Task: estimate the PET-OMat-S (machine-learned potential) result for Si3P4 (P63) (remark: without LO-TO splitting).
Answer: highest phonon wavenumber at q = 0 (without LO–TO splitting) 526 cm^-1
Measurements on Si3P4 (P-43m) find a highest zone-centre phonon of 494 cm⁻¹ (nanostructure, infrared absorption).

Q: What does PET-OMAD-S (machine-learned potential) give for Al2AsSb (P3m1) (-1% (0001) biaxial strain) (remark: without LO-TO splitting)?
A: The highest phonon wavenumber at q = 0 (without LO–TO splitting) is 350 cm^-1.

Q: What does GFN1-xTB (tight binding) give for the tin silicide SnSi3 (P3m1) (+1.6% uniaxial deformation along [11-20]) (remark: without LO-TO splitting)?
A: The highest phonon wavenumber at q = 0 (without LO–TO splitting) is 446 cm^-1.

Q: What does GGA-PBEsol give for intermetallic V2MoRu (Fm-3m) (at a pressure of 1.5 GPa) (remark: without LO-TO splitting)?
A: The highest phonon wavenumber at q = 0 (without LO–TO splitting) is 253 cm^-1.

Task: estimate the DFT-LDA result for B3InSb4 (R3m) (remark: without LO-TO splitting).
Answer: highest phonon wavenumber at q = 0 (without LO–TO splitting) 603 cm^-1

Q: What does GGA-PBEsol give for wurtzite InN (P63mc) (+3% biaxial strain in the (0001) plane, other dimensions held) (remark: without LO-TO splitting)?
A: The highest phonon wavenumber at q = 0 (without LO–TO splitting) is 520 cm^-1.
Experiment gives InN (F-43m) a highest zone-centre phonon of 457 cm⁻¹ (film, Raman scattering).

Q: What does PET-OMAD-S (machine-learned potential) give for γ-HTi (P42/mmc) (+3% biaxial strain parallel to (001), zero out-of-plane strain) (remark: without LO-TO splitting)?
A: The highest phonon wavenumber at q = 0 (without LO–TO splitting) is 1345 cm^-1.

Q: What does PET-OMAD-S (machine-learned potential) give for a sheet of WAsBr (+2% biaxial strain in its plane) (remark: without LO-TO splitting)?
A: The highest phonon wavenumber at q = 0 (without LO–TO splitting) is 249 cm^-1.